DFT results

formula; space group; observed; theory; volume per atom [Å³ per atom]
Zn₈PtSc₁₅O₃₂; C2/m; -; hybrid DFT (HSE06); 11.9
CsMnCl3; R-3m; volume = 27.94 Å³/atom (diffraction); r2SCAN+U+rVV10; 27.5
Tl₅Ag₃(P₂S₆)₂; C2/c; -; r2SCAN+rVV10; 23.9
CuAl2-type AgIn₂; -; volume = 22.17 Å³/atom (diffraction); DFT (r2SCAN); 22.4
Ti₁₀VBi₅; I422; -; DFT (r2SCAN); 19.4
millerite (NiS); R3m; volume = 14.02 Å³/atom (diffraction); DFT (r2SCAN); 13.9
lautite (CuAsS); Pnma; volume = 19.35 Å³/atom (298 K, diffraction); DFT-PBEsol; 18.9
SmMn₂Si₂; I4/mmm; -; DFT (r2SCAN); 17.4